Simulation summary

r2SCAN+SOC gives Ir3 Pt1 Rh4 (R-3m, No. 166) an atomic volume of 14.1 Å³/atom.

SevenNet-0 (machine-learned potential) predicts that Al6 Co1 Ge2 (P-62m, No. 189) has an atomic volume of 16.7 Å³/atom.

revTPSS predicts that L12 TiPd3 has an atomic volume of 14.5 Å³/atom. Experimentally, it has a volume of 13.94 Å³/atom (diffraction).

PET-OMat-S (machine-learned potential) gives F6 Li1 Mo1 Rb2 (Fm-3m, No. 225) an atomic volume of 15.5 Å³/atom.

DFT-HSE06 gives Ti3Mo3Ge2Si (P-62m) (-1% uniaxial strain along [0001]) an atomic volume of 15.2 Å³/atom.

DFT-PBEsol predicts that La6MoO12 (R-3) (+0.75% biaxial strain in the (10-10) plane) has an atomic volume of 15.7 Å³/atom.

PET-OMAD-S (machine-learned potential) gives As1 Ga2 Sb1 (Cm, No. 8) an atomic volume of 25.8 Å³/atom.

DFT-HSE06 gives C1 Hf3 N2 V1 (I4mm, No. 107) an atomic volume of 12.7 Å³/atom.

PET-OMat-S+D3(BJ) (machine-learned potential) gives S1 Se1 Te4 Zn6 (I222, No. 23) an atomic volume of 23.1 Å³/atom.

PET-OMAD-S (machine-learned potential) predicts that Hf1 O1 Ti2 (Cmmm, No. 65) has an atomic volume of 14.1 Å³/atom.

PET-OMat-S (machine-learned potential) gives TlInSeBr6 (I-4) an atomic volume of 33.5 Å³/atom.

PET-OMAD-S (machine-learned potential) gives Cd2 Mg1 S2 Te1 (P3m1, No. 156) (at p = 3 GPa) an atomic volume of 25.6 Å³/atom.